First-principles data

Crystal & Symmetry & System & Functional & Remark & Mean atomic volume [Å³ per atom] & experiment \\
\hline
C4 Mo2 Si1 Zr1 & P3m1, #156 & (10$\bar{1}$0) in-plane biaxial strain of +1% & DFT (PBEsol) & - & 12.8 & - \\
sodium indium gallium iodide (NaIn$_{2}$GaI$_{4}$) & P2/m, #10 & +0.75% strain applied along the [001] axis & TM & doubtful: the differences between the cells may be largely numerical noise or rounding & 36.8 & - \\
magnesium zirconium nitride (MgZr$_{3}$N$_{4}$) & I4/mmm, #139 & - & r2SCAN+D3(BJ)+SOC & - & 11.5 & - \\
As1 Ir1 Se1 & P2$_{1}$3, #198 & - & DFT (r2SCAN) & - & 17.8 & - \\
zinc cadmium oxide (ZnCd$_{3}$O$_{4}$) & Pmmm, #47 & - & DFT (r2SCAN) & - & 12.2 & - \\
enargite Cu$_{3}$AsS$_{4}$ & - & (100) in-plane biaxial strain of +1% & MACE-MPA-0 (machine-learned potential) & - & 18.8 & unstrained Cu3AsS4 (Pmn21): volume = 18.37 Å³/atom (diffraction) \\
vanadium gallium tin carbide (V$_{4}$GaSnC$_{2}$) & P$\bar{6}$m2, #187 & - & hybrid DFT (HSE06) & - & 12.3 & - \\
Ag1 Al2 As1 Se2 & I$\bar{4}$m2, #119 & - & vdW-DF-C09 & - & 24.3 & - \\